Computed values

orthorhombic cadmium orthostannate / GGA-PBEsol / lattice constant a 5.589 angstrom / cell parameter along the b axis 9.953 angstrom / cell parameter along the c axis 3.207 angstrom; vs experiment: a = 5.546, b = 9.888, c = 3.193 Å (diffraction, on the paper's own axes)
β-cobalt aluminide / GGA-PBEsol / lattice constant a 2.830 angstrom / theoretical density 6.296 g/cm³ / mean NN distance 2.451 angstrom / minimum nearest-neighbour distance 2.451 angstrom; vs experiment: a = 2.857 Å (CsCl type), density = 6.04 g/cm³
HfVO4, (110) film, about 7 Å thick ({100} on the underlying tetragonal axes) / GGA-PBE / lattice constant a 6.131 angstrom / cell parameter along the b axis 9.451 angstrom / mean NN distance 1.884 angstrom / thickness d from the bottommost to the topmost atom 6.677 angstrom
SnGe [Pmma] / GGA-PBEsol / lattice constant a 4.304 angstrom / cell parameter along the b axis 4.321 angstrom / cell parameter along the c axis 6.145 angstrom
cubic Co-Au-Cu-In compound CoAuCuIn [F4̄3m] / DFT-LDA / lattice constant a 6.081 angstrom / theoretical density 12.83 g/cm³ / mean NN distance 2.633 angstrom / minimum nearest-neighbour distance 2.633 angstrom
rhombohedral gallium lead silicide Ga₄PbSi [R3m] / GGA-PBEsol / lattice constant a 3.896 angstrom / cell parameter along the c axis 28.44 angstrom
tetragonal SiGe [I4̄m2] / r²SCAN / lattice constant a 3.922 angstrom / cell parameter along the c axis 16.65 angstrom
wurtzite GaAs [P63mc] / GGA-PBEsol / lattice constant a 3.988 angstrom / cell parameter along the c axis 6.572 angstrom / theoretical density 5.305 g/cm³ / mean NN distance 2.447 angstrom / minimum nearest-neighbour distance 2.447 angstrom; vs experiment: a = 3.989, c = 6.564 Å (powder); GaAs (F-43m): density = 5.32 g/cm³ (semi-insulating)
TiMoSe4 [P-6m2], V substituting for Mo, 1 in 4 / r2SCAN+D3(BJ) / lattice constant a 3.397 angstrom / cell parameter along the c axis 12.72 angstrom / ⟨d⟩ from the doped site to its 6 NNs 2.498 angstrom / ΔV/V (per-atom volumes) -0.305 %
hcp Al [P63/mmc] / GGA-PBEsol / lattice constant a 2.840 angstrom / cell parameter along the c axis 4.675 angstrom
trigonal vanadium molybdenum arsenide VMoAs₂ [P3̄m1] / GGA-PBE / lattice constant a 3.300 angstrom / cell parameter along the c axis 6.685 angstrom / theoretical density 7.814 g/cm³ / mean NN distance 2.517 angstrom / minimum nearest-neighbour distance 2.499 angstrom
trigonal NiCoAsI [P3m1] / rev-vdW-DF2 / lattice constant a 3.789 angstrom / cell parameter along the c axis 6.547 angstrom / theoretical density 6.517 g/cm³ / mean NN distance 2.333 angstrom / mean interlayer d-spacing 6.547 angstrom
SnSSe [P3m1] / PBE+D3(BJ) / lattice constant a 3.752 angstrom / cell parameter along the c axis 17.88 angstrom
trigonal Si₂CGe [P3m1], gallium on the silicon site (Ga_Si) (next to 1 Ge and 3 Si), doped with 25% gallium / GGA-PBE / lattice constant a 3.473 angstrom / cell parameter along the c axis 6.163 angstrom
niobium disulphide, sheet / GGA-PBEsol / lattice constant a 3.328 angstrom / mean NN distance 2.462 angstrom / thickness d from the bottommost to the topmost atom 3.080 angstrom / mean nearest-neighbour (NN) distance of niobium for a coordination number of 6 2.462 angstrom
orthorhombic mercury oxide / PBE+D3(BJ) / lattice constant a 6.673 angstrom / cell parameter along the b axis 5.657 angstrom / cell parameter along the c axis 3.644 angstrom; vs experiment: a = 6.612, b = 5.52, c = 3.521 Å (on the paper's own axes)
rhombohedral Ni-Ag-Cu-Sn compound Ni₄AgCuSn₂ [R3̄m], manganese on the nickel site (Mn_Ni) (next to 3 Ag, 1 Cu, 6 Ni and 4 Sn), doped with 25% manganese / GGA-PBE / lattice constant a 4.364 angstrom / cell parameter along the c axis 21.40 angstrom / ⟨d⟩ from the doped site to its 14 NNs 2.874 angstrom / ΔV/V (per-atom volumes) 3.871 %
trigonal AlGa₂AsSb₂ [P3m1], tellurium on the antimony site (Te_Sb) (next to 3 Al and 1 Ga), site fraction 1/8 / GGA-PBEsol / lattice constant a 4.251 angstrom / cell parameter along the c axis 10.41 angstrom / ⟨d⟩ from the doped site to its 4 NNs 2.738 angstrom / ΔV/V (per-atom volumes) 1.015 %
Cd2SSe [P-4m2], under +3% of biaxial strain in the (001) plane / GGA-PBEsol / lattice constant a 4.341 angstrom / cell parameter along the c axis 5.646 angstrom
tantalum(IV) sulfide, chlorine on the sulfur site (Cl_S) in a sheet, site fraction 1/24 / r²SCAN / lattice constant a 3.404 angstrom / thickness d from the bottommost to the topmost atom 3.293 angstrom / ⟨d⟩ from the doped site to its 3 NNs 2.734 angstrom / change in the in-plane area per atom 1.095 %
ZnTe [I-4m2], Li substituting for Zn, under +1.5% of biaxial strain in the (001) plane, 6.25% Li / GGA-PBEsol / lattice constant a 4.356 angstrom / cell parameter along the c axis 5.924 angstrom / ⟨d⟩ from the doped site to its 4 NNs 2.671 angstrom / ΔV/V (per-atom volumes) -0.149 %
Mg3Zn4O7 [R3m] / GGA-PBE / lattice constant a 3.269 angstrom / cell parameter along the c axis 55.84 angstrom
HfOTe [P3m1], N substituting for O, 11.1% N / r²SCAN / lattice constant a 3.534 angstrom / cell parameter along the c axis 5.839 angstrom / ⟨d⟩ from the doped site to its 3 NNs 2.081 angstrom / ΔV/V (per-atom volumes) 1.951 %
orthorhombic tantalum vanadium oxide TaVO₅ [Pnma] / r²SCAN / lattice constant a 11.92 angstrom / cell parameter along the b axis 5.560 angstrom / cell parameter along the c axis 6.985 angstrom; vs experiment: a = 11.86, b = 5.516, c = 6.928 Å (diffraction, on the paper's own axes)